| Compound | Space group | Case | measured | Functional | Remark | Result |
|---|---|---|---|---|---|---|
| Ti3VC2Sn2 | P3m1 | - | - | PBEsol | without LO-TO splitting | highest Γ-point phonon frequency 657 cm-1 |
| InAl3N3P | Pm | -0.75% biaxial strain in the (001) plane | - | r²SCAN | - | calculated lowest direct bandgap 0.188 eV |
| Cu7Sn | Fm-3m | - | - | HSE12 | - | lowest q = 0 optical phonon frequency ν_opt (minus sign if imaginary) 77.92 cm-1 |
| AuSnSb2 | Cmmm | - | - | rev-vdW-DF2 | - | lowest q = 0 optical phonon frequency ν_opt (minus sign if imaginary) 15.08 cm-1 |
| VRuRhZn | F-43m | - | - | BLYP | - | near-Fermi-level density of states (DOS, window half-width ≈ 0.2 eV) 0.384 states/eV per atom; mean carrier speed at the Fermi energy 2.272 10⁵ m/s |
| LaBiGa2O6 | Imm2 | - | - | SevenNet-0+D3(BJ) (machine-learned potential) | - | formation enthalpy -2.21 eV atom⁻¹ |
| V4GeSiN2 | P-6m2 | - | - | r²SCAN | - | V/N 11.3 A^3/atom |
| Al2BAs3 | I-4m2 | +1.5% isotropic strain within the (001) plane | - | r²SCAN | without LO-TO splitting | highest Γ-point phonon frequency 580 cm-1 |
| CdAl2Te4 | P-42m | on the lattice of ZnAl2Te4 | - | evGW0@PBEsol | - | calculated lowest direct bandgap 2.345 eV |
| CuAsS | P-3m1 | - | CuAsS (Pnma): volume = 19.37 Å³/atom (diffraction) | PBEsol | - | V/N 18.8 A^3/atom |
| TiTa7 | P4/mmm | - | - | LDA (VWN) | - | near-Fermi-level density of states (DOS, window half-width ≈ 0.2 eV) 1.577 states/eV per atom |
| CaPd2As3P | Imm2 | - | - | PBEsol | - | V/N 21.3 A^3/atom |
| ordered Mg0.75Hg0.25O | P-6m2 | - | - | revTPSS | - | formation enthalpy -1.93 eV atom⁻¹ |
| IrO2 | P42/mnm | - | - | PET-MAD-S 1.6 (machine-learned potential) | - | lowest q = 0 optical phonon frequency ν_opt (minus sign if imaginary) 164.0 cm-1 |
| Ag2CdVTe4 | I-42m | - | - | PET-OMat-S (machine-learned potential) | - | V/N 32.4 A^3/atom |
| YGe3 | Cmcm | +2.4% isotropic strain within the (010) plane | - | r²SCAN | - | lowest q = 0 optical phonon frequency ν_opt (minus sign if imaginary) 11.56 cm-1 |
| PbGe4SSe4 | R3m | - | - | PBEsol | - | ρ_calc 6.228 g/cm3; avg. NN distance rNN 2.714 Å; a 3.960 Å; lattice constant c 49.82 Å; average of the 3 shortest interatomic distances from the Pb site 2.808 Å |
| CuGaGe2O6 | R3 | - | - | HSEsol+SOC | - | V/N 9.5 A^3/atom |
| SrLa2S2F4 | I4/mmm | - | - | AM05 | - | calculated Eg 1.72 eV |
| ordered W0.8Mo0.2 | Fmmm | uniaxially strained by +1.6% along [010] | - | PBEsol | - | V/N 15.7 A^3/atom |
| TaNb2Cr2Mo | Cmmm | +1.2% isotropic strain within the (010) plane | - | PBEsol | - | calculated Eg 0.00 eV |
| Zr2Cd | P63/mmc | - | - | HSE06 | - | V/N 22.2 A^3/atom |
| LiVF6 | C2/m | - | - | r2SCAN+D3(BJ) | - | calculated lowest direct bandgap 3.426 eV |
| Zn3S2Se | Immm | - | - | vdW-DF3-opt2 | - | V/N 17.1 A^3/atom |
| Li2PbSe2 | P-3m1 | - | - | TASK | doubtful | average electron effective mass 0.34 m_e |
| La3AlO | Pm-3m | - | - | SevenNet-l3i5 (machine-learned potential) | - | formation enthalpy -1.36 eV atom⁻¹ |
| ordered Si0.5Ge0.125Sn0.375 | Pmm2 | - | - | r²SCAN | - | formation enthalpy 0.14 eV atom⁻¹ |
| LaGaOTe2 | Pca21 | - | - | r²SCAN | - | average electron effective mass 0.67 m_e |
| Hf2Pt3Al | R-3m | - | - | HSE06 | - | lowest q = 0 optical phonon frequency ν_opt (minus sign if imaginary) -43.59 cm-1 |
| NaLi2MoF6 | R-3 | -3% uniaxial strain along [0001] | - | optB88-vdW | - | max. atomic spin moment ms 2.535 Bohr magnetons |
| Na3Sr3AsSb2 | P-62m | - | - | PBEsol | - | formation enthalpy -0.84 eV atom⁻¹ |
| LaZnAs | P63/mmc | - | - | WC | - | near-Fermi-level density of states (DOS, window half-width ≈ 0.2 eV) 0.346 states/eV per atom |